| crystal | space group | system | theory | result | observed |
|---|---|---|---|---|---|
| ScNbMoGa | P4mm, No. 99 | (110) biaxial strain, ε = +0.5% | DFT (r2SCAN) | average DOS within approximately ±0.2 eV of the Fermi level 0.648 states/eV per atom; average Fermi velocity 3.383 10⁵ m/s; total energy per atom referenced to zero strain 0.506 meV atom⁻¹; mean in-plane stress σ_∥ (positive = tensile) 0.932 GPa | - |
| Na4OCl2 | I4/mmm, No. 139 | - | DFT (PBEsol) | lowest optical phonon frequency at Γ (imaginary shown as negative) 66.99 cm^-1; orientationally averaged electronic relative permittivity ε_r,∞ 2.735; mean long-wavelength refractive index 1.654; optical anisotropy Δn (n_e − n_o) -0.009 | - |
| Hf3ZrAl2 | P-3m1 | on the lattice of Hf3NbAl2 | WC | average DOS within approximately ±0.2 eV of the Fermi level 0.902 states/eV per atom | - |
| AgIn2AsTe2 | I-4m2, No. 119 | - | DFT-LDA | enthalpy of formation -0.20 eV/atom | - |
| Zr5Si | Cmmm | - | hybrid DFT (HSE06) | calculated band-gap energy 0.00 eV | - |
| GaPOSe2S | P1, No. 1 | - | MACE-MPA-0 (machine-learned potential) | enthalpy of formation -0.74 eV/atom | - |
| CaMgSe2 | R3m, No. 160 | - | MS2 | cell volume per atom 23.3 Å3/atom | - |
| Ta2Pd | I4/mcm, No. 140 | - | MS-PBEl | calculated band-gap energy 0.00 eV | - |
| silver indium selenide | R-3m, No. 166 | uniaxial strain ∥ [1-100]: -0.75% | DFT (r2SCAN) | a-axis lattice constant 3.944 Å; cell parameter along the c axis 19.95 Å; volumetric mass density 7.022 g/cm³; average nearest-neighbor distance ⟨d_NN⟩ 2.794 Å; shortest Se nearest-neighbour distance 2.771 Å; longest Se bond length in the first coordination shell 2.869 Å | AgInSe2 (α-NaFeO2 type, R-3m): a = 3.947, c = 19.884 Å (300 K, high-pressure phase, metastable at 1 bar); unstrained AgInSe2 (chalcopyrite, I-42d): density = 5.81 g/cm³ (X-ray) |
| ordered GaP0.2As0.8 | Imm2, No. 44 | - | PET-MAD-S 1.6 (machine-learned potential) | θ_D from elastic constants 337.4 K | - |
| cadmium orthogermanate | I-42m, No. 121 | - | DFT (PBEsol) | bulk modulus 69 GPa | - |
| ZrAs | P63mc | - | WC | calculated band-gap energy 0.00 eV | ZrAs (P63/mmc): band gap = 0 eV (metallic, no gap) |